First-principles data

DFT (r2SCAN) gives Pd4InGe (Pnma) a calculated E_g of 0.0 eV. hybrid DFT (HSE06) gives In2SnS5 (P1) a calculated E_g of 2.4 eV. hybrid DFT (HSE06) gives NaLi₃GeO₄ (I4₁/a, No. 88) a calculated E_g of 5.6 eV. hybrid DFT (HSE06) gives BiI₂Br (C2/m, No. 12) a calculated E_g of 2.9 eV. r2SCAN+rVV10 predicts that Sr₂CaAgN (P4/mmm, No. 123) has a calculated E_g of 0.0 eV. hybrid DFT (HSE06) predicts that Tl2PbTe2 (R-3m) has a calculated E_g of 0.8 eV. r2SCAN+rVV10 gives C₁₁H₈FeN₄O₇ (P1̄, No. 2) a calculated E_g of 0.1 eV. hybrid DFT (HSE06) predicts that Rb₂TaCl₄F₂ (C2/m, No. 12) has a calculated E_g of 2.5 eV. hybrid DFT (HSE06) gives Fr2KYAt6 (Fm-3m) a calculated E_g of 3.5 eV. GW (G0W0@r2SCAN) gives Li₄Ca₃Si₂N₆ (C2/m, No. 12) a calculated E_g of 4.3 eV. hybrid DFT (HSE06) gives Fr₂CuAsCl₆ (Fm3̄m, No. 225) a calculated E_g of 1.5 eV. hybrid DFT (HSE06) gives Cs₆ICl₅ (C2/m, No. 12) a calculated E_g of 5.4 eV. hybrid DFT (HSE06) predicts that ordered K₀.₅Na₀.₅TlCl₂ (P2/m, No. 10) has a calculated E_g of 4.0 eV. DFT (r2SCAN) gives Ca₂LaNi₄Al₂ (C2/m, No. 12) a calculated E_g of 0.0 eV. hybrid DFT (HSE06) gives Sr₂TaVO₆ (P2₁/c, No. 14) a calculated E_g of 2.3 eV. DFT (r2SCAN) gives NbOsSb (F4̄3m, No. 216) a calculated E_g of 0.5 eV. r2SCAN+rVV10 gives ordered Rb₀.₅Li₀.₅BaI₃ (R3, No. 146) a calculated E_g of 4.6 eV. r2SCAN+rVV10 gives AgAuSe₄ (P2₁/m, No. 11) a calculated E_g of 0.0 eV. GW (G0W0@r2SCAN) gives SrY₂O₄ (strontium yttrium oxide) (Pnma, No. 62) a calculated E_g of 6.1 eV. When it is measured, the band gap is 6.1 eV (vacuum-ultraviolet reflectance). hybrid DFT (HSE06) predicts that CsRbK2I4 (P2/m) has a calculated E_g of 4.9 eV. hybrid DFT (HSE06) predicts that Tl₃PuBr₈ (C222, No. 21) has a calculated E_g of 0.0 eV. hybrid DFT (HSE06) gives La₃SbO₄Cl₄ (Pmm2, No. 25) a calculated E_g of 4.7 eV. hybrid DFT (HSE06) predicts that RbClF₄ (C2/c, No. 15) has a calculated E_g of 5.6 eV. hybrid DFT (HSE06) gives Sm2Ti2O7 (Fd-3m) (remark: 4f levels left out) a calculated E_g of 4.5 eV. When Sm2Ti2O7 (Fd-3m) is measured, the optical gap is 3.8 eV (pyrochlore, powder, 298 K, direct, UV-visible absorption Tauc plot). r2SCAN+rVV10 gives RbCaTaS₄ (P2₁/m, No. 11) a calculated E_g of 2.7 eV. hybrid DFT (HSE06) gives LiUI₄ (C2/m, No. 12) a calculated E_g of 2.1 eV. hybrid DFT (HSE06) predicts that K₃IrF₇ (Cm, No. 8) has a calculated E_g of 2.3 eV. DFT (r2SCAN) gives Y3Mg2AgAu3 (Amm2) a calculated E_g of 0.0 eV. DFT (r2SCAN) predicts that V₄WRh₅ (Pmmm, No. 47) has a calculated E_g of 0.0 eV. hybrid DFT (HSE06) predicts that NaVTeO₅ (P2₁/c, No. 14) has a calculated E_g of 4.3 eV. hybrid DFT (HSE06) predicts that CsSrVI₆ (C2, No. 5) has a calculated E_g of 2.1 eV. hybrid DFT (HSE06) predicts that Pu₂F₅ (Ibam, No. 72) has a calculated E_g of 0.0 eV.